Simulation summary

formula & symmetry & case & experiment & method & remark & result \\
\hline
Lu-Ga compound LuGa3 & Pm-3m, cubic & - & a = 4.19 Å (cubic AuCu3-type, powder X-ray diffraction) & RPBE & - & lattice constant a 4.2672 Å \\
copper (Cu) & Fm-3m, cubic & interstitial H paired with Ag substituting for Cu, separated by 2.05 Å, 4 host atoms adjacent to both, 5 Cu around H, 108-site supercell & - & PBEsol on rescaled r²SCAN geometries & not checked against measurements & binding energy (positive if they attract) -0.105 eV \\